Simulation summary

Task: estimate the GW (G0W0 from HSE06) result for C16 N32 Sn1 Sr15 (space group R3m, #160) (start: HSE06).
Answer: calculated band gap 5.25 eV

Q: What does B3LYP give for As12 Be1 Cd7 P4 Pb1 Si7 (space group P1, #1)?
A: The calculated band gap is 1.41 eV.

Task: estimate the r²SCAN result for Cu1 F1 (space group P3_121, #152).
Answer: calculated band gap 0.59 eV

Q: What does HSE give for As4 B18 Hg1 P16 (space group P-42m, #111)?
A: The calculated band gap is 0.81 eV.

Task: estimate the r²SCAN result for Ag1 Ga1 Hg2 S4 (space group I-42m, #121).
Answer: calculated band gap 0.53 eV

Q: What does HSEsol give for Cs24 Sb2 Sn7 Te23 (space group P1, #1)?
A: The calculated band gap is 0.61 eV.

Task: estimate the HSE result for Al2SbAs (space group Pmc21).
Answer: calculated band gap 1.54 eV

Task: estimate the HSE result for BeAlF5 (space group P4/n).
Answer: calculated band gap 10.80 eV

Q: What does r²SCAN give for Zn4GaAl5S12 (space group P1)?
A: The calculated band gap is 3.34 eV.

Task: estimate the r2SCAN+rVV10 result for In1 P2 Rh2 (space group I4/mmm, #139).
Answer: calculated band gap 0.00 eV

Task: estimate the GGA-PBEsol result for Ba23 Bi15 N1 O64 Ra1 (space group R3m, #160).
Answer: calculated band gap 0.42 eV

Task: estimate the r2SCAN+rVV10 result for Cd7 Gd1 Sb1 Se8 Te7 Zn8 (space group R3m, #160).
Answer: calculated band gap 0.70 eV

When Ga0.8Al0.2N (alloy, wurtzite, P63mc) is measured, the band gap is 3.88 eV (film, 295 K, optical transmission).
Task: estimate the HSE result for ordered Ga0.8Al0.2N (space group I-4m2, #119).
Answer: calculated band gap 3.45 eV

Task: estimate the HSE result for Gd4 Hf2 Ni1 O12 (space group P1, #1).
Answer: calculated band gap 2.62 eV

Task: estimate the HSE result for Zn7BeSe8 (space group F-43m).
Answer: calculated band gap 2.72 eV

Experimentally, Ba2 Bi1 La1 O6 (phase not stated) has an optical gap of 1.77 eV (powder, diffuse reflectance).
Q: What does HSE give for Ba2 Bi1 La1 O6 (space group P2_1/c, #14)?
A: The calculated band gap is 3.51 eV.

Task: estimate the DD-RSH-CAM with spin-orbit coupling result for Ca2 Te5 Y2 (space group P-3m1, #164).
Answer: calculated band gap 1.80 eV

Q: What does HSEsol give for In2SeS2 (space group I41md)?
A: The calculated band gap is 2.68 eV.

Q: What does r²SCAN give for C32 Co8 Li8 O31 Se1 (space group R3m, #160)?
A: The calculated band gap is 3.51 eV.

Q: What does GGA-PBEsol give for C32 Nb31 (space group Pm-3m, #221)?
A: The calculated band gap is 0.00 eV.

Q: What does HSE give for As1 Bi1 Te3 (space group Fdd2, #43)?
A: The calculated band gap is 0.66 eV.

When RbI (Fm-3m) is measured, the band gap is 6.1 eV (rocksalt).
Q: What does HSE give for NaCl-type RbI?
A: The calculated band gap is 4.93 eV.

Task: estimate the r²SCAN result for Ba2 N9 Zr6 (space group P-31m, #162).
Answer: calculated band gap 0.00 eV

Task: estimate the HSE result for Bi2 S2 Se1 (space group Pnma, #62).
Answer: calculated band gap 1.85 eV

Task: estimate the HSE result for N2 Po1 Zr2 (space group I4/mmm, #139).
Answer: calculated band gap 0.00 eV

Task: estimate the HSE result for ordered Cd0.8Zn0.2S (space group R3m, #160).
Answer: calculated band gap 2.20 eV

Q: What does HSE give for Bi1 Gd17 O27 (space group P3, #143)?
A: The calculated band gap is 4.31 eV.

Task: estimate the HSE result for CaFe2O4-type BaLa2O4.
Answer: calculated band gap 4.51 eV

Task: estimate the DD-RSH-CAM with spin-orbit coupling result for Be1 O2 Zn1 (space group Pmc2_1, #26).
Answer: calculated band gap 6.13 eV

Q: What does HSE give for Hf3 N8 Y4 (space group P4_132, #213)?
A: The calculated band gap is 1.80 eV.

Q: What does r²SCAN give for B16 Cu1 Ta15 (space group Pmm2, #25) (NM calculation)?
A: The calculated band gap is 0.00 eV.

Q: What does r²SCAN give for C1 Sb1 Ti2 (space group R-3m, #166)?
A: The calculated band gap is 0.00 eV.